Calculated properties

DFT-PBEsol run on RuPt2AuAl2 (space group P-4m2) finished: atomic volume = 17.3 A^3/atom
r2SCAN+rVV10 run on Ga5Sc3N8 (space group P3m1) finished: enthalpy of formation = -1.11 eV atom⁻¹
DFT-HSE06 run on monoclinic Cu2ThK2S4 (space group C2/m), at 6 GPa (remark: without LO-TO splitting) finished: highest-frequency Γ mode without LO–TO splitting = 337 cm^-1
PET-OMAD-S (machine-learned potential) run on WC-type niobium nitride (space group P-6m2), at 5 GPa finished: bulk elastic modulus = 318 GPa [observed: NbN (hexagonal epsilon-NbN, P63/mmc) at ambient pressure: bulk modulus = 373.3 GPa (ceramic, 300 K, ultrasonic interferometry)]
SevenNet-0 (machine-learned potential) run on tetragonal Pd3Mo (space group I4/mmm) finished: elastic stiffness constant C44 = 67.23 GPa, VRH Poisson's ratio = 0.410, longitudinal acoustic velocity (polycrystalline average) = 4.665 km s⁻¹, polycrystalline transverse sound velocity = 1.822 km s⁻¹, Θ_D (elastic) = 247.7 K
PBEsol+U+SOC run on orthorhombic IrRuEuGe2 (space group F222) finished: electronic density of states near the Fermi level (within about 0.4 eV) = 0.553 states/eV per atom, largest atomic spin magnetic moment = 6.655 μB, magnitude of the largest atomic orbital magnetic moment = 0.064 μB
DFT-HSE06 run on CaMgZn2Al (space group I-4m2), +1.5% biaxial strain in the (001) plane (remark: doubtful) finished: E_strain = 1.357 meV atom⁻¹
PET-MAD-S 1.6 (machine-learned potential) run on monoclinic Sn2Ge3S2Te3 (space group Cm) finished: Hill shear modulus = 18.01 GPa, Hill-averaged Young's modulus = 44.34 GPa, VRH Poisson's ratio = 0.231, longitudinal acoustic velocity (polycrystalline average) = 3.063 km s⁻¹, polycrystalline transverse sound velocity = 1.811 km s⁻¹, Θ_D (elastic) = 198.4 K